Computed values

| compound | symmetry | system | method | remark | result | measured |
|---|---|---|---|---|---|---|
| alpha-Si₃N₄ | - | +2% biaxial strain in the (0001) plane | HSE06@PBE | - | calculated lowest direct bandgap 5.749 eV | unstrained Si3N4 (P31c): optical gap 5.6 eV (powder, diffuse reflectance edge) |
| Mg₂GaVP₄ | No. 82 | +2% biaxial strain in the (100) plane | DFT-HSE06 | - | calculated bandgap energy 0.7 eV | - |
| trigonal Mg₃As₂ | - | - | DFT-r2SCAN | - | calculated bandgap energy 1.4 eV | Mg3As2 (cubic, Ia-3): band gap 2.6 eV |
| Mg₃Al₄ | No. 12 | +2% biaxial strain in the (001) plane | DFT-r2SCAN | doubtful: it includes the strain energy of another functional's geometry | strain energy per atom 0.055 meV/atom | - |